PbGa3 (space group No. 221) by PBE -> E_form 0.1 eV per atom
In3P2As (space group Imm2) by r2SCAN -> E_form -0.4 eV per atom
CdOsBa2C6 (space group No. 225) by PBEsol -> E_form 1.7 eV per atom
ZnPbSSe (space group No. 156) by PBE -> E_form -0.5 eV per atom
GaYN2 (space group P-6m2) by PET-OMat-S (machine-learned potential) -> E_form -0.8 eV per atom
Ca5Si3 (space group No. 140) by PBE -> E_form -0.5 eV per atom; vs measured: formation enthalpy -442.4 kJ/mol (powder, 298 K, Knudsen effusion mass spectrometry and microbalance)
Ni7Pt2Fe2Mn (space group No. 25) by PET-OMat-S (machine-learned potential) -> E_form -0.2 eV per atom
WNbS2Se2 (space group No. 156) by MACE-MPA-0 (machine-learned potential) (remark: doubtful: it includes the strain energy of another functional's geometry) -> E_form -0.8 eV per atom